First-principles data

formula & space group & system & functional & volume [Å^3/atom] & experiment \\
\hline
PdAuBi8 & C222 & -2% biaxial strain in the (100) plane & PET-OMat-S (machine-learned potential) & 28.9 & - \\
BN & P-6m2 & +3% biaxial strain in the (0001) plane & rev-vdW-DF2 & 9.4 & unstrained BN (F-43m): volume 5.91 Å³/atom (diffraction) \\
Ca3MgF8 & Cmmm & - & GGA-PBE & 13.1 & - \\
Be₁₂Fe & I4/mmm & - & PET-OMat-S (machine-learned potential) & 8.0 & - \\
Ge₅SiN₈ & I4̄ & biaxially strained by +1% in the (001) plane & r²SCAN & 11.1 & - \\
SnSi₃C₄ & Amm2 & +1.6% strain applied along the [100] axis & SevenNet-l3i5 (machine-learned potential) & 11.9 & - \\
TiSn₂O₆ & C2 & - & MACE-MPA-0 (machine-learned potential) & 13.2 & - \\
LaBiAl₂O₆ & R32 & - & GGA-PBEsol & 10.8 & - \\
TaNbAsP & Imm2 & biaxially strained by +1% in the (100) plane & GGA-PBEsol & 16.6 & - \\
Ti₄PtNi₃Si₄ & Pm & - & CHGNet 0.3.0 (machine-learned potential) & 13.7 & - \\
MgNi₂Ti₂O₈ & Cmce & - & PBE+U & 11.2 & - \\
Sn₈STe₇ & Pmmm & - & GGA-PBEsol & 30.1 & - \\
Ga3Al3P4As2 & Pmm2 & -1% uniaxial strain along [010] & SevenNet-l3i5 (machine-learned potential) & 21.6 & - \\
ScIn2AlO6 & R3 & - & PET-OMat-S (machine-learned potential) & 11.7 & - \\
RbZn₂BO₃Br₂ & R32 & - & SCAN & 23.2 & - \\
Li₃Ti₈O₁₆ & P4̄m2 & +1.5% strain applied along the [001] axis & CHGNet 0.3.0 (machine-learned potential) & 11.3 & - \\
TaMoC2 & P-6m2 & - & GGA-PBE & 12.6 & - \\
Sc₃Al₂N₅ & R3̄m & - & GGA-PBEsol & 10.0 & - \\
Ti₂NbC₂N & I4mm & -3% strain applied along the [100] axis & GGA-PBEsol & 10.0 & - \\
GeBiSbTe4 & I-4m2 & - & GGA-PBEsol & 31.5 & - \\
TiTa₂Nb₂N₅ & R3m & under an applied pressure of 8 GPa & PET-OMAD-S (machine-learned potential) & 10.0 & - \\
rock-salt CsCl & - & biaxially strained by -2% in the (001) plane & PET-OMAD-S (machine-learned potential) & 39.5 & unstrained CsCl (Fm-3m): volume 43.24 Å³/atom (diffraction) \\
Hf₂ZrTiN₄ & P2/m & biaxially strained by -1.5% in the (001) plane & GGA-PBEsol & 10.8 & - \\
Ga3PAs2 & I-4m2 & - & PET-OMAD-S (machine-learned potential) & 21.8 & - \\
Zn₂AsF & R3m & under an applied pressure of 2 GPa & GGA-PBE & 16.7 & - \\
Sn₂S₃Se & P3m1 & - & PBE+D3(BJ) & 23.4 & - \\
CdIn2GeO6 & P-6m2 & at 16 GPa & PET-OMat-S (machine-learned potential) & 12.2 & - \\
GaAl₂N₃ & Cm & Cm ordered phase, 39% dissimilar pairs & GGA-PBE & 11.0 & - \\
MoNbS4 & P-6m2 & - & rev-vdW-DF2 & 18.8 & - \\
TaNbC2 & C2/m & - & MACE-MPA-0 (machine-learned potential) & 11.3 & - \\
Cu₃TaTe₃Se & R3m & biaxially strained by +2.4% in the (101̄0) plane & PET-OMat-S+D3(BJ) (machine-learned potential) & 24.7 & - \\
Al₂SeS & P6̄m2 & - & LDA & 22.4 & - \\